When Mg3P2O8 (space group R-3m) is calculated with PBE, the volume is 10 Å³/atom. In experiments on Mg3P2O8 (P21/c), the volume is 10.99 Å³/atom (diffraction).
When L12 Ni<sub>3</sub>Mn is calculated with PBEsol, the volume is 11 Å³/atom. Experimentally, it has a volume of 11.60 Å³/atom (diffraction).
When hexagonal HfMoN<sub>2</sub> (space group #174) is calculated with PBEsol, the volume is 11 Å³/atom.
When InGaAl4N6 (space group Cm) is calculated with PBEsol, the volume is 11 Å³/atom.
When BiSb3SeTe5 (space group Cm) is calculated with r²SCAN+D3(BJ), the volume is 33 Å³/atom.
We ran PBEsol on B11 TiAg (space group #129) and found that its volume is 17 Å³/atom. Experiment gives TiAg (P4/mmm) a volume of 17.17 Å³/atom (diffraction).
When Ge3Si (space group Pmn21) is calculated with GFN1-xTB (tight binding), the volume is 24 Å³/atom.
We ran PET-OMat-S (machine-learned potential) on rhombohedral ScAlBr<sub>6</sub> (space group #148) and found that its volume is 28 Å³/atom.
We ran PBEsol on monoclinic Cd<sub>2</sub>P<sub>3</sub>I (space group #15) and found that its volume is 23 Å³/atom. Measurements on Cd2P3I (Cc) find a volume of 23.74 Å³/atom (diffraction).
When hexagonal MgZnSe<sub>2</sub> (space group #186) is calculated with AM05, the volume is 25 Å³/atom.
We ran PBEsol on orthorhombic CsYHgS<sub>3</sub> (space group #63) and found that its volume is 28 Å³/atom.
We ran r²SCAN on orthorhombic CsI<sub>3</sub> (space group #62) and found that its volume is 50 Å³/atom. When it is measured, the volume is 47.45 Å³/atom (diffraction).
We ran LDA on InGaPSb (space group Pmc21) and found that its volume is 26 Å³/atom.
When AlIn3 (space group I4/mmm) is calculated with r²SCAN, the volume is 24 Å³/atom.
When monoclinic HfZr<sub>2</sub>Si<sub>3</sub>O<sub>12</sub> (space group #3) is calculated with r²SCAN, the volume is 16 Å³/atom.
When rhombohedral MgIn (space group #166) is calculated with PET-MAD-S 1.6 (machine-learned potential), the volume is 23 Å³/atom. In the lab, MgIn (P4/mmm) shows a volume of 23.03 Å³/atom (diffraction).